When SnYF₇ (space group P2₁/c, #14) is calculated with DFT (r2SCAN), the pressure derivative of the highest mode frequency is 8.7 cm-1/GPa, the Gruneisen parameter of the highest phonon mode is 0.69 and the K is 51 GPa.
We ran DFT (r2SCAN) on Al₂₀Cr₂Ca (space group Fd3̄m, #227) and found that its pressure derivative of the highest mode frequency is 7.3 cm-1/GPa, its Gruneisen parameter of the highest phonon mode is 1.54, its minimum mode Grüneisen parameter for frequencies at or above 50 cm-1 is 0.7 and its K is 88 GPa.
We ran DFT (r2SCAN) on Ir₂SrGe₂ (space group I4/mmm, #139) and found that its pressure derivative of the highest mode frequency is 3.7 cm-1/GPa, its Gruneisen parameter of the highest phonon mode is 1.48, its minimum mode Grüneisen parameter for frequencies at or above 50 cm-1 is 0.94 and its K is 97 GPa.
Experimentally, YVO4 (I41/a) has a bulk modulus of 138 GPa (powder, high-pressure XRD). We ran DFT (r2SCAN) on scheelite-type yttrium orthovanadate and found that its pressure derivative of the highest mode frequency is 3.6 cm-1/GPa, its Gruneisen parameter of the highest phonon mode is 0.65, its minimum mode Grüneisen parameter for frequencies at or above 50 cm-1 is -0.25 and its K is 155 GPa.
We ran DFT (r2SCAN) on Al₆C₃N₂ (space group R3̄m, #166) and found that its pressure derivative of the highest mode frequency is 4.9 cm-1/GPa, its Gruneisen parameter of the highest phonon mode is 1.02 and its K is 177 GPa.
When strontium hexahydroxozincate (Sr₂Zn(OH)₆) (space group P2₁/c, #14) is calculated with DFT (r2SCAN), the pressure derivative of the highest mode frequency is -8.0 cm-1/GPa, the Gruneisen parameter of the highest phonon mode is -0.13, the minimum mode Grüneisen parameter for frequencies at or above 50 cm-1 is -0.23 and the K is 60 GPa.
We ran r²SCAN+U on SnNiLa₂O₆ (space group P2₁/c, #14) and found that its pressure derivative of the highest mode frequency is 6.7 cm-1/GPa, its Gruneisen parameter of the highest phonon mode is 1.63, its minimum mode Grüneisen parameter for frequencies at or above 50 cm-1 is -0.57 and its K is 158 GPa.
Experiment gives MgF2 (Pa-3) a bulk modulus of 123 GPa (PdF2 type). We ran DFT (r2SCAN) on PdF2-type magnesium fluoride and found that its pressure derivative of the highest mode frequency is 5.3 cm-1/GPa, its Gruneisen parameter of the highest phonon mode is 1.31, its minimum mode Grüneisen parameter for frequencies at or above 50 cm-1 is -0.9 and its K is 116 GPa.
We ran DFT (r2SCAN) on rhombohedral Al₈Mn₅ and found that its pressure derivative of the highest mode frequency is 6.8 cm-1/GPa, its Gruneisen parameter of the highest phonon mode is 1.46, its minimum mode Grüneisen parameter for frequencies at or above 50 cm-1 is 1.24 and its K is 86 GPa.
We ran DFT (r2SCAN) on Zn₃Se₂S (space group Cc, #9) and found that its pressure derivative of the highest mode frequency is 7.4 cm-1/GPa, its Gruneisen parameter of the highest phonon mode is 1.67, its minimum mode Grüneisen parameter for frequencies at or above 50 cm-1 is -1.2 and its K is 69 GPa.
We ran DFT (r2SCAN) on Gd2Mo3O12 (space group P-421m) and found that its pressure derivative of the highest mode frequency is 5.4 cm-1/GPa, its Gruneisen parameter of the highest phonon mode is 0.34, its minimum mode Grüneisen parameter for frequencies at or above 50 cm-1 is -2.7 and its K is 62 GPa.
Experiment gives MoTe2 (P63/mmc) a bulk modulus of 39.4 GPa (by x-ray diffraction under pressure, on a powder). We ran r²SCAN+rVV10 on 2H-molybdenum ditelluride (space group P6₃/mmc, #194) and found that its pressure derivative of the highest mode frequency is 2.2 cm-1/GPa, its Gruneisen parameter of the highest phonon mode is 0.25, its minimum mode Grüneisen parameter for frequencies at or above 50 cm-1 is 0.16 and its K is 34 GPa.